Calculated properties

CrPSe4 (C2/m, #12); DFT-HSE06; largest spin moment on one atom 3.170 μB
PbAl2 (P-3m1, #164); DFT-PBE; lattice constant a 3.261 Å; lattice constant c 7.467 Å; density 6.306 g/cm³; mean distance to the nearest neighbour 2.956 Å; mean distance from Pb to its 12 nearest neighbours 3.274 Å
WMoSe3Te (P3m1, #156), iodine dopant on a selenium site (I_Se) (site 6 of 6), 16.7% I; DFT-HSE06; theoretical gap between filled and empty levels 0.000 eV
rock salt cadmium(II) telluride; PET-OMat-S (machine-learned potential); volume 28.9 Å³/atom; vs experiment: CdTe (F-43m): volume = 34.01 Å³/atom (diffraction)
(010) hafnium zirconate surface (Pmmn, #59), 7.1 Å film; DFT-PBEsol; electron affinity 2.37 eV
ScIn2Al3N6 (P3m1, #156); DFT-PBE; theoretical widest gap near the Fermi level 0.932 eV; theoretical gap between filled and empty levels 0.932 eV
In6Al12CN17 (Cm, #8); DFT-HSE06 (remark: doubtful); theoretical widest gap near the Fermi level 1.131 eV; theoretical gap between filled and empty levels 1.131 eV
GaAlNP (P3m1), (11-20) surface, 5.3 Å film; DFT-PBE; ionization energy 5.48 eV